When CaNb2O6 in Pbcn is calculated with RPBE, the volume is 14 Å³ per atom. Experiment gives it a volume of 12.41 Å³/atom (diffraction).
We ran BLYP on Pd2ZrIn in Fm-3m and found that its formation energy is -0.6 eV per atom.
We ran AM05 on scheelite lithium gadolinium fluoride and found that its lattice constant a is 5.245 Å and its lattice constant c is 10.923 Å.
When PdCrO2 delafossite is calculated with optB86b-vdW, the isotropic shear modulus is 63.3 GPa, the isotropic Young's modulus is 170 GPa, the isotropic Poisson's ratio is 0.340, the elastic constant C11 is 220 GPa, the elastic constant C12 is 101 GPa and the elastic constant C13 is 146 GPa.
We ran optB86b-vdW on Na1 O10 Te4 Y1 in P42/nbc and found that its lattice constant a is 8.943 Å and its lattice constant c is 13.469 Å. In the lab, Na1 O10 Te4 Y1 (P42/nbc) shows a = 8.934, c = 13.485 Å (298 K, diffraction).
When Cu2 O5 S2 Sc2 Sr3 in I4/mmm is calculated with r²SCAN+D3, the lattice constant a is 4.054 Å and the lattice constant c is 25.686 Å. Measurements on it find a = 4.076, c = 25.985 Å (diffraction).
When Ag1 La1 Sb2 in P4/nmm is calculated with BEEF-vdW, the volume is 27 Å³ per atom.
When 211 MAX phase Nb2AlC is calculated with LAK, the isotropic shear modulus is 118 GPa, the isotropic Young's modulus is 292 GPa, the isotropic Poisson's ratio is 0.231, the elastic constant C11 is 320 GPa, the elastic constant C12 is 106 GPa and the elastic constant C13 is 117 GPa. Measurements on it find a shear modulus of 117 GPa (polycrystal, ultrasonic speeds of sound), a Young's modulus of 286 GPa (polycrystal, ultrasonic speeds of sound) and a Poisson's ratio of 0.21.
When olivine lithium iron phosphate is calculated with rev-vdW-DF2, the formation energy is -2.0 eV per atom. Experiment gives it a formation enthalpy of -1616 kJ/mol (triphylite, 298 K).
We ran DFT (r2SCAN) on Nb1 Ni3 in Pmmn and found that its lattice constant a is 4.213 Å and its lattice constant c is 4.511 Å. Measurements on Nb1 Ni3 (Pmmn) find a = 4.26, b = 5.116, c = 4.565 Å (diffraction, on the paper's own axes).
When cubic yttrium oxide is calculated with optB86b-vdW, the bulk modulus is 145 GPa. In the lab, it shows a bulk modulus of 150 GPa (cubic).
When cesium iodate (CsIO3) in R3m (at the r²SCAN equilibrium geometry) is calculated with G₀W₀@r²SCAN, the computed band gap is 5.5 eV. Experimentally, CsIO3 (R3m) has a band gap of 4.2 eV (powder).